Au2Ba (P6/mmm), +0.5% biaxial strain in the (10-10) plane; DFT (PBEsol); electron-phonon coupling constant λ 0.326; electrons' mean free path at 300 K 12.41 nm
KN3 (R-3m); SevenNet-l3i5 (machine-learned potential); energy of formation -0.22 eV per atom [observed: KN3 (I4/mcm): formation enthalpy = -0.33 kcal/mol]
C15 V2Zr; PET-MAD-S 1.6 (machine-learned potential); energy of formation 0.05 eV per atom
cristobalite-type BAsO4 (I-4), +1% biaxial strain in the (001) plane; GW (G₀W₀@PBEsol); calculated band gap 7.68 eV
CoTe (cobalt(II) telluride) (P63/mmc); DFT (PBE); density of states within about 0.2 eV of the Fermi level 0.908 states/eV per atom; mean Fermi velocity 3.334 10⁵ m/s
AlSrSi (P-6m2); DFT (PBEsol); density of states within about 0.2 eV of the Fermi level 0.413 states/eV per atom; mean Fermi velocity 5.790 10⁵ m/s; Drude plasma energy (mean over directions) 4.038 eV; Drude plasma energy (in the basal plane) 4.359 eV; Drude plasma energy (along c) 3.304 eV; resistivity times mean free path, ρλ (mean over directions) 18.40 10⁻¹⁶ Ω m²
ZrTi2C3 (P-3m1); r2SCAN meta-GGA; density 5.532 g/cm³; mean distance to the nearest neighbour 2.219 Å; lattice constant a 3.165 Å; lattice constant c 7.714 Å; mean distance from the Ti site to its 6 nearest neighbours 2.203 Å
γ-TiCu (P4/nmm), +1% biaxial strain in the (001) plane; EAM (force field); volume 14.9 Å³ per atom [observed: unstrained TiCu (P4/nmm): volume = 14.22 Å³/atom (diffraction)]
SbAl2P2As (P3m1); HSE06 hybrid DFT; calculated band gap 0.00 eV
CaZn5 (P6/mmm); PET-OMAD-S (machine-learned potential); volume 16.7 Å³ per atom
rock-salt barium selenide (Fm-3m); DFT (PBEsol); Poisson's ratio (Hill average) 0.259; longitudinal speed of sound in a polycrystal 3.737 km/s; transverse speed of sound in a polycrystal 2.132 km/s; elastic Debye temperature 215.1 K
half-Heusler HfPdSn (F-43m); GW (G₀W₀@PBE); calculated smallest direct gap 1.863 eV